We ran PBE+U on EuPt2B [P6222] and found that its lattice constant a is 5.628 Å and its lattice constant c is 7.637 Å.

We ran DFT-LDA on A15 V3Ge [Pm-3n] and found that its volume is 12.7 Å³ per atom. In the lab, V3Ge (Pm-3n) shows a volume of 13.48 Å³/atom (diffraction).

We ran HSEsol on zinc-blende SiGe [F-43m] (+2.4% biaxial strain in the (110) plane) and found that its calculated smallest direct gap is 1.844 eV.

We ran DFT (PBEsol) on WMoN2 [P-3m1] (-1% biaxial strain in the (0001) plane) and found that its volume is 9.8 Å³ per atom.

When In3GaAs4 [Pmm2] (+1% biaxial strain in the (001) plane) is calculated with DFT (PBEsol), the energy relative to the unstrained cell is 1.115 meV/atom and the mean in-plane stress, positive in tension is 0.716 GPa.

We ran PBE0@PBE on Ge3Si3N8 [C2] (-2% biaxial strain in the (010) plane) and found that its calculated smallest direct gap is 5.448 eV.

When PtPd3Ni2Si3 [Amm2] (+1% uniaxial strain along [100]) is calculated with DFT-LDA, the volume is 12.7 Å³ per atom.

We ran DFT (PBE) on Ag5NI2 [R-3m] (remark: doubtful: it includes the strain energy of another functional's geometry) and found that its formation energy is 0.37 eV per atom.

We ran PET-OMat-S (machine-learned potential) on Mn2OSe [P-4m2] and found that its shear modulus (Hill average) is 16.88 GPa and its Young's modulus (Hill average) is 46.64 GPa.

When MgZn3S4 [Pm] (-1.2% uniaxial strain along [010]) is calculated with DFT (PBEsol), the energy relative to the unstrained cell is 0.820 meV/atom and the uniaxial stress, positive in tension is -1.005 GPa.

We ran SevenNet-0 (machine-learned potential) on Pb2ZrSnO6 [Pmm2] and found that its lowest optical phonon at the zone centre (negative if imaginary) is -77.40 cm⁻¹.

When Ni2GeSi [Pmn21] is calculated with MACE-MPA-0 (machine-learned potential), the formation energy is -0.41 eV per atom.

When Pb2InVO6 [Pmm2] (-1% biaxial strain in the (001) plane) is calculated with DFT-LDA, the volume is 13.9 Å³ per atom.

When Mg3ZnO4 [Pm-3m] is calculated with DFT (PBE), the shear modulus (Hill average) is 103.3 GPa, the Young's modulus (Hill average) is 254.0 GPa, the energy relative to the P3m1 structure is -32.06 meV/atom, the Poisson's ratio (Hill average) is 0.229 and the longitudinal speed of sound in a polycrystal is 8.260 km/s.

When Hf3Ru3BiAs2 [P3] (+3% biaxial strain in the (0001) plane) is calculated with DFT (PBEsol), the strain normal to the (0001) plane is -3.146 %.

We ran DFT-LDA on In2NP [P-4m2] and found that its formation energy is -0.05 eV per atom.

When CaCu5-type LaNi5 [P6/mmm] (+0.5% biaxial strain in the (0001) plane) is calculated with DFT (PBEsol), the calculated band gap is 0.00 eV. Experiment gives unstrained LaNi5 (Haucke compound, P6/mmm) a band gap of 0 eV (a metal, no gap).

When LaAsSe3 [P21/m] is calculated with DFT (PBE), the volume is 26.1 Å³ per atom.

When AuCu3OS [R3m] is calculated with GW (G0W0@PBE), the calculated band gap is 1.76 eV.

We ran WC on Fe3Co5 [Pmm2] and found that its magnetic moment is 2.08 μB per atom.

When Mo3VTe8 [P-6m2] (-1.5% biaxial strain in the (0001) plane) is calculated with DFT-LDA, the calculated band gap is 0.00 eV.

We ran DFT-LDA on NiCu5 [C2/m] (-2% biaxial strain in the (001) plane) and found that its volume is 10.5 Å³ per atom.

We ran DFT (PBEsol) on HfMoN [Pm] and found that its volume is 13.3 Å³ per atom.

When Nb6Ni16Ge6Si [Fm-3m] is calculated with DFT (PBE), the formation energy is -0.41 eV per atom.